Computed values

Q: What does DFT-PBEsol give for a neutral Mn-on-Cd antisite in CdMnSe2 in C2/m (32-atom cell) (remark: doubtful: the result may have an error that comes from the set-up or the analysis)?
A: The mean outward NN displacement Δr around the defect is -0.074 angstrom.

Q: What does DFT-PBE give for NbTa₂N₃ in P6̄2c, hexagonal?
A: The volume per atom is 12 Å^3/atom.

Task: estimate the DFT-PBEsol result for neutral Sbᵢ in PtBaSb in P6̄m2, hexagonal (cell size N_atoms = 24).
Answer: maximum host-atom displacement 2.669 angstrom

Q: What does LAK give for a neutral Si vacancy in Si2N2O in Cmc21 (30-atom cell)?
A: The theoretical width of the largest electronic gap close to E_F is 3.748 eV and the theoretical energy gap between occupied and unoccupied states is 1.098 eV.

Q: What does AM05 give for fluorite-type cobalt disilicide (111) in Fm3̄m, cubic (12.3 Å slab)?
A: The D(E) averaged from about 0.2 eV below to about 0.2 eV above E_F is 0.523 states/eV per atom.

Task: estimate the HSE06@PBE result for a (110) film of InSb (about 9 Å thick, with P for the outermost Sb).
Answer: electron affinity (EA) 4.3 eV

Q: What does DFT-PBEsol give for a neutral Te vacancy (next to 1 Cd and 3 Hg) in CdHg2Te3 in P3m1 (24-atom cell)?
A: The mean outward NN displacement Δr around the defect is -0.659 angstrom and the maximum host-atom displacement is 3.859 angstrom.

Q: What does PET-OMat-S+D3(BJ) (machine-learned potential) give for CaMg5Te6 in Cm?
A: The bulk modulus B is 35 GPa.

As measured, SnS (Pnma) has an ionisation energy of 4.71 eV (single crystal, 300 K, XPS).
Task: estimate the SCAN result for the (010) surface of SnS in Pnma (8.1 Å film).
Answer: E_vac − E_VBM 5.3 eV

Task: estimate the TPSS result for neutral C_Si in β-silicon carbide (carbon-rich, 54 atoms/cell).
Answer: E_form 3.1 eV

Task: estimate the DFT (LDA) result for ordered ZrSi₀.₅Ge₀.₅ in Pmn2₁, orthorhombic.
Answer: D(E) averaged from about 0.2 eV below to about 0.2 eV above E_F 0.245 states/eV per atom

Task: estimate the DFT-r2SCAN result for neutral Vac_Zr in AlZr₂C MAX phase (cell size N_atoms = 32).
Answer: mean outward NN displacement Δr around the defect 0.148 angstrom and maximum host-atom displacement 0.202 angstrom

Q: What does EAM (force field) give for Ni₃Pt (100) in C2/m, monoclinic (4.2 Å slab)?
A: The surface energy per unit area is 2.3 J/m2.

When CrAs (Pnma) is measured, the volume is 15.57 Å³/atom (diffraction).
Q: What does DFT-PBE give for orthorhombic chromium arsenide?
A: The volume per atom is 16 Å^3/atom.

Q: What does RPBE+D3 give for the (11-20) surface of CuPt-ordered AlGaAs2 in R3m (10.0 Å film)?
A: The theoretical E_g (direct) is 1.224 eV.

Q: What does DFT-r2SCAN give for Al₂NiPt (100) in I4/mmm, tetragonal (4.1 Å slab)?
A: The avg. NN distance r_NN is 2.483 angstrom, the film thickness measured between the outermost atomic centers is 2.147 angstrom and the min. internuclear distance is 2.436 angstrom.

Task: estimate the PBE+D3(BJ) result for a two-dimensional crystal of CdI2-type hafnium diselenide (3-layer stack).
Answer: electron affinity (EA) 5.1 eV

Task: estimate the DFT (LDA) result for FeSi-type RuGe (001) (12.2 Å slab) (remark: doubtful: it includes the strain energy of another functional's geometry).
Answer: surface energy per unit area 2.1 J/m2

Task: estimate the rVV10 result for a two-dimensional crystal of ordered W₀.₅Mo₀.₅Te₂ in Pmn2₁, orthorhombic (thickness 1 layer).
Answer: workfunction 4.6 eV

Task: estimate the DFT (LDA) result for AlGaInAs₃ (112̄0) in P3m1, trigonal (8.3 Å slab).
Answer: electron affinity (EA) 4.1 eV

Q: What does DFT-PBEsol give for HfZr4TaNbN7 in Cm?
A: The D(E) averaged from about 0.4 eV below to about 0.4 eV above E_F is 0.336 states/eV per atom.

Task: estimate the DFT-PBEsol result for ordered Sc₀.₅In₀.₂₅Ga₀.₂₅N (010) in P2₁/m, monoclinic (4.7 Å slab).
Answer: surface energy per unit area 2.3 J/m2

Task: estimate the WC result for AlGaInP₃ (112̄0) in P3m1, trigonal (6.0 Å slab).
Answer: theoretical E_g (direct) 0.709 eV

Q: What does BLYP give for Fe_W in ditungsten boride (W₂B) in I4/mcm, tetragonal (-2% biaxial strain in the (001) plane, 1/16 doping) (remark: doubtful: it includes the strain energy of another functional's geometry)?
A: The energy of substitution is 0.1 eV.

Task: estimate the DFT-HSE06 result for the (11-20) surface of GaAlNP in P3m1 (3.5 Å film).
Answer: theoretical E_g (direct) 3.543 eV

Task: estimate the DFT (LDA) result for MgZn3Ge2Si2N8 in P1.
Answer: electron band mass 0.30 m_0

Task: estimate the EAM (force field) result for Al₃Cu₂ (0001) in P3̄m1, trigonal (5.1 Å slab).
Answer: surface energy per unit area 1.0 J/m2

In the lab, Ti (hcp, P63/mmc) shows a work function of 4.33 eV.
Task: estimate the DFT-PBEsol result for the (111) surface plane of titanium (Ti) in Fm3̄m, cubic (14.2 Å slab).
Answer: workfunction 4.6 eV

When GaP (F-43m) is measured, the surface energy is 2 J/m² (single crystal, (111) face, indentation bend fracture).
Task: estimate the PET-MAD-S 1.6+D3(BJ) (machine-learned potential) result for 2H-gallium phosphide (101̄0) (10.0 Å slab).
Answer: surface energy per unit area 0.9 J/m2

Task: estimate the DFT-r2SCAN result for the (110) surface plane of indium nitride (InN) in F4̄3m, cubic (5.4 Å slab).
Answer: avg. NN distance r_NN 2.092 angstrom, film thickness measured between the outermost atomic centers 3.627 angstrom and min. internuclear distance 2.063 angstrom

Q: What does DFT-r2SCAN give for neutral Al_Ni in Al₅CuNi₄ in P4/m, tetragonal (30-site supercell, all Δμ = 0 relative to the elemental phases)?
A: The E_form is 1.8 eV.

Task: estimate the MACE-MPA-0+D3(BJ) (machine-learned potential) result for Li₄PCl in R3̄m, rhombohedral.
Answer: heat of formation -1.0 eV atom⁻¹